{"formula": "tetragonal Y2ZnIn(110)", "sg": "P4/mmm, tetragonal", "case": "7.6 Å thin film", "xc": "HSE06", "computed energy gap [eV]": 0.00}
{"formula": "Mo2C", "sg": "Pnnm", "xc": "LDA", "computed energy gap [eV]": 0.00, "observed": "Mo2C (hexagonal, L'3 type, P63/mmc): band gap 0 eV (a metal, no gap)"}
{"formula": "monoclinic Co3Si4", "sg": "C2/m, monoclinic", "xc": "LDA", "computed energy gap [eV]": 0.00}
{"formula": "InTe-I", "xc": "HSE06", "computed energy gap [eV]": 0.34, "observed": "band gap 0.22 eV (polycrystal, optical absorption)"}
{"formula": "double perovskite Sr2CuWO6(100)", "case": "8.0 Å thin film", "xc": "PBEsol", "computed energy gap [eV]": 0.00}
{"formula": "Sc2Te3", "sg": "R-3", "case": "(11-20) surface, 10.6 Å film", "xc": "HSE06", "computed energy gap [eV]": 1.30}
{"formula": "GeO2", "case": "(001) film, about 10 Å thick, with Se for the outermost O", "xc": "HSE06", "computed energy gap [eV]": 3.00}
{"formula": "tetragonal Sr2Ca(110)", "sg": "I4/mmm, tetragonal", "case": "14.5 Å thin film", "xc": "HSE12", "computed energy gap [eV]": 0.00}
{"formula": "monoclinic MgMoF6", "sg": "C2/m, monoclinic", "xc": "HSE06+D3", "computed energy gap [eV]": 2.25}
{"formula": "tolovkite (IrSbS)", "sg": "P213", "xc": "HSE06", "computed energy gap [eV]": 2.22}
{"formula": "hexagonal V4ZnC2S(11-20)", "sg": "P-6m2, hexagonal", "case": "7.5 Å thin film", "xc": "HSE06", "computed energy gap [eV]": 0.00}
{"formula": "monoclinic CoCuAl", "sg": "P21/m, monoclinic", "xc": "PBEsol+DMFT", "computed energy gap [eV]": 0.00}
{"formula": "orthorhombic OsOF3", "sg": "Cmcm, orthorhombic", "xc": "HSE06+D3(BJ)", "computed energy gap [eV]": 0.00}
{"formula": "tetragonal MgTl2SiSe4(100)", "sg": "I-42m, tetragonal", "case": "11.9 Å thin film", "xc": "HSE06", "computed energy gap [eV]": 1.37}
{"formula": "tetragonal Co2B", "sg": "I4/mmm, tetragonal", "xc": "r2SCAN", "computed energy gap [eV]": 0.00, "observed": "Co2B (I4/mcm): band gap 0 eV (a metal, no gap)"}
{"formula": "orthorhombic RbLiCl2(100)", "sg": "Cmcm, orthorhombic", "case": "10.2 Å thin film", "xc": "HSEsol", "computed energy gap [eV]": 5.87}